{"formula": "Ta₉Cu", "sg": "Cmmm", "xc": "GGA-PBEsol", "calculated bandgap energy [eV]": 0.00}
{"formula": "CeRu₂As₂", "sg": "I4/mmm", "xc": "GGA-PBEsol", "near-E_F spin polarization [%]": 46.43, "highest spin moment of any atom [μ_B]": 0.327}
{"formula": "RhPt₃", "sg": "Pm3̄m", "xc": "HISS", "calculated bandgap energy [eV]": 0.00}
{"formula": "YZr2Co2", "sg": "I4/mmm", "xc": "GGA-PBEsol", "density ρ [g/cc]": 6.833, "mean distance to the closest neighbouring atom [Å]": 2.575, "a-axis lattice constant [Å]": 4.358, "c lattice constant [Å]": 9.958, "avg. NN distance at the Zr site (4 neighbors) [Å]": 2.579}
{"formula": "CdZnSSe", "sg": "P6₃mc", "case": "ε_biax = +2% in the (101̄0) plane, all other strains zero", "xc": "r²SCAN", "energy difference ΔE with respect to the unstrained lattice [meV atom⁻¹]": 7.780, "direction-averaged in-plane stress σ_ip (positive for tension) [GPa]": 2.713}
{"formula": "Li2ZnBr2I2", "sg": "P1", "xc": "MACE-MPA-0 (machine-learned potential)", "cell volume per atom [A^3/atom]": 32.9}
{"formula": "CsICl₆", "sg": "R3̄", "xc": "r²SCAN", "cell volume per atom [A^3/atom]": 31.3}
{"formula": "C7H10NO5P", "sg": "P-1", "xc": "r²SCAN+D3(BJ)-ATM", "average electron effective mass [mₑ]": 2.85}
{"formula": "RbSrSb", "sg": "P6₃/mmc", "xc": "GGA-PBEsol", "θ_D from elastic constants [K]": 198.0}
{"formula": "HgI", "sg": "P63mc", "case": "at 0.5 GPa", "xc": "rev-vdW-DF2", "cell volume per atom [A^3/atom]": 37.9, "experiment": "HgI (I4/mmm) at ambient pressure: volume 34.92 Å³/atom (150 K, diffraction)"}
{"formula": "CaLaAgS₂Se", "sg": "Cmcm", "xc": "MACE-MPA-0 (machine-learned potential)", "cell volume per atom [A^3/atom]": 25.5}
{"formula": "IrCuAl₂", "sg": "Cmme", "case": "-2.4% strain along the [010] axis, no transverse cell relaxation", "xc": "HSE", "density of states within about 0.2 eV of the Fermi energy [states/eV per atom]": 0.054, "energy difference ΔE with respect to the unstrained lattice [meV atom⁻¹]": 9.023, "uniaxial stress (+ tensile, − compressive) [GPa]": -9.243}
{"formula": "CuAgB2Se4", "sg": "I-4", "case": "+0.5% biaxial strain in the (001) plane", "xc": "BEEF-vdW", "energy difference ΔE with respect to the unstrained lattice [meV atom⁻¹]": 0.247, "direction-averaged in-plane stress σ_ip (positive for tension) [GPa]": 0.432}
{"formula": "KReF₆", "sg": "Fm3̄m", "case": "uniaxially strained by +3% along [110]", "xc": "GGA-PBEsol", "remark": "doubtful: the average over energy may be far from the value at the Fermi level itself, and can even change the other way", "density of states within about 0.2 eV of the Fermi energy [states/eV per atom]": 1.018}
{"formula": "Ga5Al2N7", "sg": "Imm2", "case": "Imm2 order with 48% unlike pairs", "xc": "GGA-PBEsol", "energy relative to the Imm2 ordering with 29% unlike pairs [meV atom⁻¹]": -1.209}
{"formula": "Ni₃Sb₄", "sg": "C2/m", "case": "under 2.5 GPa", "xc": "PBEsol+DMFT", "calculated bandgap energy [eV]": 0.00}